DFT-PBE predicts that Y2LuScO6 [P3m1, trigonal] (+0.75% (0001) biaxial strain) has a calculated lowest direct bandgap of 4.131 eV.
DFT-PBE gives Ga3V3N8 [Pm] (+3% uniaxial strain along [001]) a calculated lowest direct bandgap of 0.952 eV.
DFT-PBE gives Cs2Tl2Br3F3 [R3m, rhombohedral] a calculated lowest direct bandgap of 2.124 eV.
BLYP predicts that LiBiO3 [R-3c] (-1% biaxial strain in the (0001) plane) has a calculated lowest direct bandgap of 0.712 eV. Measurements on unstrained LiBiO3 (Pccn) find an optical gap of 1.8 eV (diffuse reflectance).
DFT-HSE06 predicts that Pb2ZrHfO6 [Pmm2, orthorhombic] (same cell size and shape as Pb2ZrTiO6) has a calculated lowest direct bandgap of 3.778 eV.
HSE06@PBE gives ordered ZnS0.875Se0.125 [P3m1, trigonal] (pressurized to 10 GPa) a calculated lowest direct bandgap of 3.215 eV.
HSE06@PBE predicts that ordered W0.75Mo0.25Se2 [P-6m2, hexagonal] (-0.5% (0001) biaxial strain) has a calculated lowest direct bandgap of 1.994 eV.
LAK gives CdSn3O4 [P4mm, tetragonal] a calculated lowest direct bandgap of 1.409 eV.
DFT (LDA) gives LiScCoH5 [P4/nmm, tetragonal] (-1.5% (001) biaxial strain) a calculated lowest direct bandgap of 0.217 eV.
LAK predicts that GeHfO4 [P21/m, monoclinic] has a calculated lowest direct bandgap of 4.593 eV.
PBE+SOC predicts that ordered W0.5Mo0.5Te2 [P-6m2, hexagonal] ((0001) in-plane biaxial strain of +3%, no out-of-plane cell relaxation) has a calculated lowest direct bandgap of 0.411 eV.
PBE0@PBE predicts that WSSe [P-3m1, trigonal] has a calculated lowest direct bandgap of 2.910 eV. In the lab, WSSe (alloy, P63/mmc) shows an optical gap of 1.77 eV (1 layer, micro-photoluminescence peak).
GLLB-SC gives ordered Hf0.5Zr0.5O2 [Cmmm, orthorhombic] (+0.8% [001] uniaxial strain) a calculated lowest direct bandgap of 6.760 eV.
DFT-r2SCAN gives ordered Sc0.5In0.5N [P4/nmm, tetragonal] a calculated lowest direct bandgap of 1.027 eV.
PBE0@PBE gives corundum-type In2O3 a calculated lowest direct bandgap of 3.114 eV. Measurements on In2O3 (cubic bixbyite, Ia-3) find a band gap of 2.9 eV.
DFT-PBE predicts that 3C-AlN (+0.8% (001) biaxial strain) has a calculated lowest direct bandgap of 3.878 eV. Measurements on AlN (F-43m) find a smallest direct gap of 5.93 eV (film, spectroscopic ellipsometry).
HSE06@PBE predicts that SrIn2P2 [P63/mmc, hexagonal] (-3% [0001] uniaxial strain) has a calculated lowest direct bandgap of 0.784 eV.
DFT-r2SCAN gives Mg2CdZnSe4 [P3m1, trigonal] a calculated lowest direct bandgap of 1.853 eV.
DFT-r2SCAN gives ordered Al0.75In0.25As [P-43m, cubic] (-1% [110] uniaxial strain) a calculated lowest direct bandgap of 1.835 eV.
mBJ predicts that Rb2SiF6 [Fm-3m, cubic] (uniaxially strained by +1% along [111], zero transverse strain) has a calculated lowest direct bandgap of 11.72 eV.
optB88-vdW gives Zn8S5Se3 [P3m1] (-2% biaxial strain in the (0001) plane) a calculated lowest direct bandgap of 1.342 eV.
HSE06@PBE predicts that CdPTe3 [C2/m] has a calculated lowest direct bandgap of 1.184 eV.
DFT-HSE06 predicts that TaNb2PO10 [Pm, monoclinic] (same cell size and shape as TaNb2VO10) has a calculated lowest direct bandgap of 2.636 eV.
DFT-PBE predicts that pyrite-type RuS2 [Pa-3] (-4.5% uniaxial strain along [111], other dimensions held) has a calculated lowest direct bandgap of 0.856 eV. Experimentally, unstrained RuS2 (Pa-3) has a smallest direct gap of 1.85 eV.
DFT-HSE06 gives Pb2SnTiO6 [P4/mmm, tetragonal] a calculated lowest direct bandgap of 3.060 eV.
DFT-r2SCAN predicts that MoSSe [P3m1, trigonal] (-0.75% (0001) biaxial strain) has a calculated lowest direct bandgap of 1.076 eV.
GW (G0W0@PBE) gives orthorhombic perovskite KNbO3 (initial structure: Pm) a calculated lowest direct bandgap of 4.378 eV.
DFT (LDA) gives NaNbO3 [R3m, rhombohedral] (+3.6% (11-20) biaxial strain) a calculated lowest direct bandgap of 3.216 eV. Experiment gives unstrained NaNbO3 (Pbcm) a smallest direct gap of 4.45 eV (295 K, spectroscopic ellipsometry).
HSE06@PBE gives hexagonal BN (-2% (0001) biaxial strain) a calculated lowest direct bandgap of 5.004 eV. Measurements on BN (hexagonal (layered), P63/mmc) find a smallest direct gap of 6.42 eV (film, 300 K, photocurrent excitation spectroscopy).
DFT-HSE06 gives LiBiCr4O8 [Imm2, orthorhombic] a calculated lowest direct bandgap of 3.432 eV and a largest atomic spin magnetic moment of 2.876 μ_B.
HSE06@PBE predicts that Mo2SSe2Te [P3m1] (+0.5% biaxial strain in the (0001) plane) has a calculated lowest direct bandgap of 1.942 eV.
HSE06@PBE predicts that HfSnGe4Si2O16 [C2/m, monoclinic] (shear strain of +3% between the [001] and [010] directions) has a calculated lowest direct bandgap of 4.015 eV.